{"compound": "SiO2", "system": "film with its surfaces parallel to the (110) planes, thickness: approx. 12 Å", "method": "HSE06@PBE", "E_vac − E_VBM [eV]": 9.51}
{"compound": "B3 AlP", "system": "(110) facet, 5.8-Å-thick slab", "method": "SCAN", "computed band gap E_g [eV]": 0.68, "lab value": "bulk AlP (F-43m): band gap = 2.45 eV (300 K, indirect absorption edge)"}
{"compound": "NiPb3P4", "space_group": "I-42m", "system": "(100) facet, 8.9-Å-thick slab", "method": "DFT-r2SCAN", "density of states within about 0.2 eV of the Fermi energy [states/eV per atom]": 0.400}
{"compound": "vacancy-ordered double perovskite Cs2PtCl6", "method": "DFT-PBEsol", "computed band gap E_g [eV]": 1.95, "lab value": "optical gap = 2.16 eV (powder)"}
{"compound": "Ti2MnCo", "space_group": "Fm-3m", "system": "neutral Ti-on-Mn antisite, 32-atom cell, from the pure elements", "method": "r²SCAN+rVV10", "remark": "doubtful: it includes the strain energy of another functional's geometry", "formation enthalpy [eV]": 1.66}
{"compound": "MnS", "space_group": "Cmc21", "system": "neutral Mn interstitial, 32-atom cell, S-rich", "method": "DFT-r2SCAN", "remark": "doubtful: it includes the strain energy of another functional's geometry", "formation enthalpy [eV]": 4.43}
{"compound": "Ba3Hf2SnO9", "space_group": "P4/mmm", "system": "Sr replacing Ba (site 2 of 2), 1-in-6 replacement", "method": "DFT-PBEsol", "a-axis lattice constant [Å]": 4.137, "c-axis length [Å]": 12.35, "average nearest-neighbor distance at the 12-coordinate dopant site [Å]": 2.901, "relative change in mean atomic volume [%]": -0.625}
{"compound": "MgZnCl4", "system": "Cu replacing Zn in a sheet, with 16.7% copper", "method": "AM05", "electron affinity χ [eV]": 6.97}
{"compound": "L12 Ni3Fe", "space_group": "Pm-3m", "system": "(111) facet, 8.1-Å-thick slab", "method": "DFT-r2SCAN", "density of states within about 0.2 eV of the Fermi energy [states/eV per atom]": 0.577, "maximum spin magnetic moment on a single atom [Bohr magnetons]": 3.161}
{"compound": "AlN", "system": "(10-10) facet, 8.1-Å-thick slab", "method": "HSE06@PBE", "E_vac − E_VBM [eV]": 6.52, "lab value": "AlN (P63mc): ionisation energy = 9.5 eV (air-exposed epitaxial film, unchanged after sputter and anneal, synchrotron ARUPS)"}
{"compound": "orthorhombic GeSe", "system": "nanosheet, 1-layer slab", "method": "optB88-vdW", "electron affinity χ [eV]": 3.68, "lab value": "GeSe (Pnma): electron affinity = 4.27 eV (ionisation energy less the band gap)"}
{"compound": "rutile TiO2", "space_group": "P42/mnm", "system": "(110) surface, 6.5 Å film", "method": "Buckingham (force field)", "surface formation energy [J m⁻²]": 1.72, "lab value": "TiO2 (rutile, P42/mnm): mean surface energy = 2.2 J/m² (surface enthalpy)"}
{"compound": "WTe2", "space_group": "R3m", "system": "sheet, 4 layers", "method": "rVV10", "cleaving energy [J m⁻²]": 0.46}
{"compound": "ScInO3", "space_group": "R3c", "method": "DFT (LDA)", "reciprocal of the direction-averaged inverse hole effective mass [m_e]": 1.678}
{"compound": "3R-MoS2", "system": "nanosheet, 1-layer slab", "method": "DFT-PBEsol", "CBM effective mass [m_e]": 0.44}
{"compound": "LaRhSi3", "space_group": "I4mm", "system": "(100) facet, 6.4-Å-thick slab", "method": "DFT-PBE", "work function [eV]": 3.88}
{"compound": "Zn2SSe", "space_group": "R3m", "system": "neutral Zn vacancy (next to 3 S and 1 Se), relative to the pure elements, supercell of 28 atoms", "method": "DFT-PBE", "formation enthalpy [eV]": 3.59}
{"compound": "InSbSe3", "space_group": "R3m", "method": "MACE-MPA-0+D3(BJ) (machine-learned potential)", "E_f [eV/atom]": -0.43}
{"compound": "zinc-blende SiGe", "space_group": "F-43m", "method": "DFT-r2SCAN", "computed band gap E_g [eV]": 0.81, "lab value": "Si0.5Ge0.5 (alloy, amorphous): optical gap = 1.45 eV (film, hydrogenated a-Si,Ge:H, about 50 at.% Ge, glow discharge, Tauc plot)"}
{"compound": "Ga4AlPAs4", "space_group": "Cm", "system": "neutral Ga vacancy (site 4 of 4), relative to the pure elements, supercell of 30 atoms", "method": "DFT-PBEsol", "formation enthalpy [eV]": 3.79}
{"compound": "KLiTa2O6", "space_group": "C2", "method": "DFT-PBEsol", "remark": "doubtful", "reciprocal of the direction-averaged inverse hole effective mass [m_e]": 1.599}
{"compound": "alpha-Ta2C", "system": "(10-10) facet, 8.0-Å-thick slab", "method": "optB86b-vdW", "density of states within about 0.2 eV of the Fermi energy [states/eV per atom]": 0.868}
{"compound": "Si3C2Ge", "space_group": "I-4m2", "system": "(100) facet, 6.5-Å-thick slab", "method": "DFT-PBEsol", "density of states within about 0.2 eV of the Fermi energy [states/eV per atom]": 0.197}
{"compound": "Sn4Se3S", "space_group": "Pm-3m", "method": "DFT-r2SCAN", "remark": "doubtful: it includes the strain energy of another functional's geometry", "E_f [eV/atom]": -0.38}
{"compound": "Mo3B2", "space_group": "P4/mbm", "system": "neutral H interstitial defect, B-rich case, periodic cell with 30 atoms", "method": "DFT-r2SCAN", "formation enthalpy [eV]": 1.00}
{"compound": "WGeSi", "space_group": "I4mm", "system": "(110) facet, 11.6-Å-thick slab", "method": "DFT-PBE", "surface formation energy [J m⁻²]": 1.95}
{"compound": "PtAl", "system": "film with its surfaces parallel to the (001) planes, approximately 7 Å thick, with Ni on the outermost Al sites", "method": "DFT-PBEsol", "work function [eV]": 5.14}
{"compound": "CdBe4S3Se2", "space_group": "R3m", "system": "(11-20) surface, 7.2 Å film", "method": "DFT-r2SCAN", "average nearest-neighbor distance [Å]": 2.119, "geometric slab thickness excluding atomic radii [Å]": 6.675, "shortest interatomic distance [Å]": 2.008}
{"compound": "WMoN", "space_group": "I-4m2", "system": "neutral Mo on the W site, calculated in a cell of 30 atoms", "method": "DFT-r2SCAN", "mean radial displacement of the defect's first coordination shell (positive outward) [Å]": 0.014, "largest displacement magnitude among host-lattice atoms [Å]": 0.050}
{"compound": "GaAl2As3", "space_group": "P3m1", "method": "PET-OMAD-S+D3(BJ) (machine-learned potential)", "E_f [eV/atom]": -0.33}
{"compound": "YPtSb", "space_group": "F-43m", "system": "V substituting for Y, 25% V", "method": "revPBE", "computed highest occupied to lowest unoccupied eigenvalue gap [eV]": 0.000}
{"compound": "InSe", "space_group": "Pnnm", "system": "(010) facet, 11.1-Å-thick slab", "method": "PBE+D3(BJ)", "remark": "doubtful: it includes the strain energy of another functional's geometry", "surface formation energy [J m⁻²]": 0.67}